Simulation summary

Within r2SCAN, a neutral Mg vacancy in MgScCo4B4 [P4/mmm] (40-atom cell, from the pure elements) is found to have a ΔEf of 2.57 eV.
Within r²SCAN+rVV10, a Si substitutional on Se in 2H-Se2W [P63/mmc, no. 194] (site fraction 1/16) is found to have a calculated largest energy gap near the Fermi level of 0.285 eV and a calculated energy of the lowest unoccupied state relative to the highest occupied state of 0.285 eV. Experimentally, undoped Se2W (2H, P63/mmc) has a band gap of 1.2 eV.